Computed values

Cu4SnP10 (R3m)
functional: hybrid DFT (HSE06)
atomic volume: 18.4 Å^3/atom

Cu2PtO3 (Cccm)
functional: r²SCAN+U
atomic volume: 11.5 Å^3/atom

ZnZr2WO8 (P-1)
functional: DFT (r2SCAN)
atomic volume: 11.4 Å^3/atom

ordered Sr0.5Ca0.5TaNbO6 (P-3)
functional: r²SCANh
atomic volume: 13.8 Å^3/atom

Be2B3C2N7 (P1)
functional: rev-vdW-DF2
atomic volume: 9.0 Å^3/atom

sodium cuprate(III) (NaCuO2) (Cmcm)
functional: r²SCAN+U
atomic volume: 11.5 Å^3/atom
measured: NaCuO2 (C2/m): volume = 11.44 Å³/atom (diffraction)

CsB3Se5 (P212121)
functional: r²SCAN+rVV10
atomic volume: 26.3 Å^3/atom

Zr3B3N (R3m)
functional: DFT (r2SCAN)
atomic volume: 11.8 Å^3/atom

Mg3Si(BO3)2(CO3)2 (R-3)
functional: DFT (r2SCAN)
atomic volume: 8.7 Å^3/atom

Cu3Ag3Sn2 (P-6m2)
functional: DFT (r2SCAN)
atomic volume: 16.6 Å^3/atom

Zn2Ge3O8 (P4332)
functional: DFT (r2SCAN)
atomic volume: 10.7 Å^3/atom
measured: volume = 10.65 Å³/atom (diffraction)

ordered BaLaGa4.5Al1.5ThN9 (P1)
functional: DFT-PBEsol
atomic volume: 13.8 Å^3/atom